Simulation summary

| Compound | Space group | Case | experiment | Functional | Remark | Result |
|---|---|---|---|---|---|---|
| PbSnS2 | Cm | - | PbSnS2 (Pnma): optical gap 1.05 eV | TASK | - | theoretical band gap Eg 0.60 eV |
| SrCaCu2O4 | P4/mmm | -0.5% biaxial strain in the (001) plane | - | PW91 | - | theoretical band gap Eg 0.00 eV |
| Na2YAgBr6 | Fm-3m | - | - | r²SCAN | - | formation energy per atom -1.62 eV atom⁻¹ |
| MoSSe | - | nanosheet | - | HSE | - | theoretical smallest valence-to-conduction band gap at the same k-point 2.193 eV |
| GaAs | - | - | volume 22.59 Å³/atom (diffraction) | RPBE+D4 | - | volume 22.3 Å3/atom |
| Ac2ZnSn | Fm-3m | biaxial ε∥ = -1%, (001) plane | - | MACE-MPA-0 (machine-learned potential) | without LO-TO splitting | highest Γ-point phonon frequency 104 cm^-1 |
| SrSnS3 | P6_3/mmc | - | - | rSCAN | doubtful: it includes the strain energy of another functional's geometry | formation energy per atom -1.08 eV atom⁻¹ |
| Au4Li | R-3m | - | - | RPBE | - | formation energy per atom -0.18 eV atom⁻¹ |
| NbNi3 | Pmmn | - | volume 12.32 Å³/atom (diffraction) | SCAN | - | volume 12.0 Å3/atom |
| ordered PbZr0.5Ti0.5O3 | I4mm | - | - | r²SCAN | - | volume 13.6 Å3/atom |
| In3GaS4 | P3m1 | - | - | MACE-MPA-0+D3(BJ) (machine-learned potential) | - | polycrystalline shear modulus in the Voigt-Reuss-Hill approximation 21.65 GPa; polycrystalline Young's modulus (Hill) 53.18 GPa; stiffness matrix element C11 79.29 GPa; stiffness matrix element C12 27.62 GPa; stiffness matrix element C13 5.37 GPa; stiffness matrix element C33 64.46 GPa |
| Fe2Co3Ag3 | P4mm | +0.75% axial strain in the [001] direction | - | GGA-PBEsol | - | magnetic moment per atom 1.28 Bohr magnetons per atom |
| CdTe | - | +1% axial strain in the [111] direction | unstrained CdTe (cubic, F-43m): density 5.86 g/cm³; unstrained CdTe (diamond-like, F-43m): a = 6.46 Å | GGA-PBEsol | - | unit-cell parameter a 6.502 Å; density 5.799 g/cm³; average nearest-neighbour interatomic distance 2.814 Å; shortest bond length from Te to its first coordination sphere 2.814 Å; maximum first-shell bond length around tellurium 2.821 Å; average lateral strain -0.293 % |
| monoclinic CuF2 | - | -4.5% axial strain in the [001] direction | - | r²SCAN | not the ground state | magnetic moment per atom 0.33 Bohr magnetons per atom |
| YSc2BN4 | I4/mmm | - | - | r²SCAN | - | formation energy per atom -1.14 eV atom⁻¹ |
| NbWSSe3 | P3m1 | - | - | DFT-LDA | doubtful: it includes the strain energy of another functional's geometry | formation energy per atom -0.83 eV atom⁻¹ |